crystal & space group & case & measured & theory & volume [Å³/atom] \\
\hline
Na3Ag2AuF6 & C2/m & - & - & rev-vdW-DF2 & 15.6 \\
Li2HfZn2In & I4/mmm & - & - & PET-OMAD-S (machine-learned potential) & 16.3 \\
CuGeF6 & P-1 & - & - & DFT (r2SCAN) & 11.7 \\
V2Sn & I4/mmm & - & - & PET-OMAD-S (machine-learned potential) & 15.4 \\
Ta2ZrAsP2 & Amm2 & - & - & r2SCAN+SOC & 17.3 \\
Nb2BSb & P63/mmc & - & - & PET-OMAD-S (machine-learned potential) & 16.1 \\
Rb3LuCl6 & R-3 & - & - & WC & 33.7 \\
HfV5Sn2 & P-4m2 & - & - & DFT (PBEsol) & 15.8 \\
osbornite (titanium nitride) & - & - & volume = 9.49 Å³/atom (diffraction) & rSCAN & 9.5 \\
Al5P2Sb3 & Imm2 & - & - & PET-MAD-S 1.6 (machine-learned potential) & 25.5 \\
Pd3Ag3Sn2 & P-6m2 & - & - & SevenNet-l3i5 (machine-learned potential) & 17.7 \\
6H-zinc sulphide & - & under 1.5 GPa & ZnS (10-layer polytype, P63mc) at ambient pressure: volume = 19.76 Å³/atom (diffraction) & DFT (PBEsol) & 18.9 \\
GaAl4As5 & I-4 & - & - & MACE-MPA-0 (machine-learned potential) & 23.4 \\
Ga2Al3As5 & Cm & - & - & DFT (r2SCAN) & 22.8 \\
Na2PtIBr5 & P1 & - & - & PET-MAD-S 1.6+D3(BJ) (machine-learned potential) & 28.4 \\
Sn4SiGe5 & Cm & - & - & hybrid DFT (HSE06) & 27.1 \\